Computed values

At the LDA level, WMoS3Se (P3m1) (uniaxial strain ε = -3.6% along [0001]) shows a calculated Eg of 0.38 eV.
At the GGA-PBEsol level, Ga2AlN3 (P3m1) (+4.5% isotropic strain within the (0001) plane) shows a calculated Eg of 1.61 eV. As measured, Ga2AlN3 (alloy, P63mc) has a band gap of 4.09 eV (film, photoluminescence peak).
According to WC, CsInMo2O8 (P-3m1) has a calculated Eg of 4.11 eV.
At the GW (G0W0 from PBE) level, rock-salt silver monobromide (at 4 GPa) shows a calculated Eg of 1.74 eV. When AgBr (Fm-3m) at ambient pressure is measured, the band gap is 2.6 eV.
According to GGA-PBE, tetragonal perovskite barium metatitanate has a calculated Eg of 1.74 eV. Experiment gives it a band gap of 3.2 eV (tetragonal).
At the GGA-PBE level, cubic caesium lead bromide (at 1.5 GPa) shows a calculated Eg of 1.25 eV.
According to r²SCAN, Fe12Pt3Pd (I4/mmm) has a calculated Eg of 0.00 eV.
According to WC, Nb2CP (P3m1) has a calculated Eg of 0.00 eV.
According to GGA-PBE, WRuIr2O8 (Pmmm) (-4.5% isotropic strain within the (001) plane) has a calculated Eg of 0.00 eV.
According to r²SCAN0, Pb2SnTiO6 (Fm-3m) has a calculated Eg of 5.32 eV.
At the GGA-PBE level, Bi2RuAlO6 (P4/mmm) shows a calculated Eg of 0.00 eV.
At the PBE+D3(BJ) level, Cd2AsCl (R-3m) shows a calculated Eg of 0.00 eV.